[rVV10] trigonal EuCd2P2 (No. 164): lattice constant a = 4.384 Å, c = 7.094 Å [experimental value: a = 4.325, c = 7.177 Å (trigonal CaAl2Si2-type, 298 K, XRD)]
[r²SCAN, corrected for spin-orbit coupling] K3NaSn3Se8 (P4/nbm): calculated Eg^dir = 1.83 eV
[revPBE] 1T-SnSe2 (P-3m1) (remark: it relaxed far from the starting structure): lattice constant a = 3.901 Å, c = 9.191 Å [experimental value: a = 3.83 Å (CdI2-type layered, single crystal, HRTEM)]
[r²SCAN] Mo (Im-3m): cohesion energy = 5.62 eV atom⁻¹ [experimental value: cohesive energy = 6.8 eV per atom (from enthalpy values)]
[r²SCANh] lawrencite (FeCl2) (R-3m): calculated electronic band gap = 2.47 eV
[vdW-DF2] orthorhombic GdFeO3: volume per atom = 12.5 A^3/atom [experimental value: volume = 11.50 Å³/atom (diffraction)]
[MS2] hexagonal Mo5Ge3 (No. 193): spin moment of molybdenum = 0.00 μ_B
[r²SCAN] cubic Cs2TeI6 (No. 225): volume per atom = 46.9 A^3/atom